{"formula": "KYbO2", "sg": "P63/mmc, no. 194", "xc": "r2SCAN meta-GGA", "V/N [Å^3/atom]": 15}
{"formula": "SrMgF4", "sg": "Cmc21, no. 36", "xc": "r2SCAN meta-GGA", "V/N [Å^3/atom]": 13, "experiment": "SrMgF4 (P21): volume 13.31 Å³/atom (298 K, diffraction)"}
{"formula": "LaMn2CmO6", "sg": "Pmc21, no. 26", "xc": "r2SCAN+U", "V/N [Å^3/atom]": 12}
{"formula": "ordered Au2In0.5Al0.5", "sg": "C2/m, no. 12", "xc": "r2SCAN meta-GGA", "V/N [Å^3/atom]": 18}
{"formula": "Y6IrCu2", "sg": "Immm, no. 71", "xc": "r2SCAN meta-GGA", "V/N [Å^3/atom]": 24}
{"formula": "UNpO5", "sg": "C2/c, no. 15", "xc": "r2SCAN+U", "V/N [Å^3/atom]": 16}
{"formula": "Mg3Pd6Zn", "sg": "P21/m", "xc": "r2SCAN meta-GGA", "V/N [Å^3/atom]": 15}
{"formula": "HfNiAl", "sg": "P-62m, no. 189", "xc": "r2SCAN meta-GGA", "V/N [Å^3/atom]": 15}
{"formula": "Pd2Te3", "sg": "R-3c, no. 167", "xc": "r2SCAN+rVV10", "V/N [Å^3/atom]": 25}
{"formula": "Sc3MgPt4", "sg": "P4/mmm", "xc": "r2SCAN meta-GGA", "V/N [Å^3/atom]": 17}
{"formula": "TlCdCo2Cl8", "sg": "P-1, no. 2", "xc": "r2SCAN+U+rVV10", "V/N [Å^3/atom]": 25}
{"formula": "Y3Ga3Al", "sg": "C2/m, no. 12", "xc": "r2SCAN meta-GGA", "V/N [Å^3/atom]": 22}
{"formula": "Cr(NH3)3Br3", "sg": "P-1, no. 2", "xc": "r2SCAN+U+rVV10", "V/N [Å^3/atom]": 12, "experiment": "volume 12.55 Å³/atom (293 K, diffraction)"}
{"formula": "LiMoO2(AsO4)", "sg": "P21, no. 4", "xc": "r2SCAN meta-GGA", "V/N [Å^3/atom]": 13, "experiment": "volume 12.50 Å³/atom (298 K, diffraction)"}
{"formula": "Sr2Nb2O5N", "sg": "P4/mmm, no. 123", "xc": "r2SCAN meta-GGA", "V/N [Å^3/atom]": 13}
{"formula": "FeTc2O8", "sg": "C2/m, no. 12", "xc": "r2SCAN+rVV10", "V/N [Å^3/atom]": 14}